Calculated properties

- CsBr [P63/mmc]: DFT-PBEsol Voigt–Reuss–Hill shear modulus 2.33 GPa, Young's modulus (Voigt–Reuss–Hill average) 6.47 GPa, ΔE relative to the CsCl-type structure 40.84 meV atom⁻¹, polycrystalline Poisson's ratio ν (Hill average) 0.387; vs lab value: CsBr (Pm-3m): shear modulus 8.6 GPa, Young's modulus 22 GPa, Poisson's ratio 0.266 (polycrystal, 293 K, Hill average computed from single-crystal elastic constants)
- potassium niobate [Pm-3m]: DFT-PBE average volume per atom 13.2 Å³/atom; vs lab value: KNbO3 (P4mm): volume 12.98 Å³/atom (diffraction)
- chromium nitride [I4/mmm], external pressure of 2.5 GPa: DFT (r2SCAN) net magnetization 0.00 μ_B/atom
- FeAg3 [Pm-3m], at the lattice parameters of AlAg3: PET-OMat-S (machine-learned potential) min. optical phonon freq. at Γ (imag. as negative) 89.41 cm⁻¹
- ordered CuS0.8Te0.2 [Cm]: PET-MAD-S 1.6 (machine-learned potential) B0 85 GPa
- vanadium(II) chloride [C2/m], strained +4.5% in shear between [010] and [001]: DFT (r2SCAN) largest local magnetic moment (spin contribution) 2.428 μ_B
- ordered Hf0.5Ti0.5Br4 [P2], at the lattice parameters of HfTiCl8: PBE+D3(BJ) mean nearest-neighbour (NN) spacing 2.454 Å, Br-site bond distance averaged over the first neighbor shell 2.551 Å
- ordered Hf0.5Ti0.5NiSi2 [Pm], under uniaxial strain of -1% in the [100] direction: DFT-PBE elastic strain energy 0.958 meV atom⁻¹, uniaxial stress (tension positive) -1.759 GPa
- TaVS5 [I4mm], external pressure of 4 GPa: DFT-PBE mean density of states in a window of roughly ±0.2 eV centred on EF 0.520 states/eV per atom
- ordered Si0.5Ge0.5 [P63mc]: Tersoff (force field) average volume per atom 21.3 Å³/atom
- 2H-silver: RPBE average volume per atom 18.7 Å³/atom; vs lab value: volume 17.81 Å³/atom (diffraction)
- SnCSi2O8 [C2]: DFT-PBE me* 0.67 m_0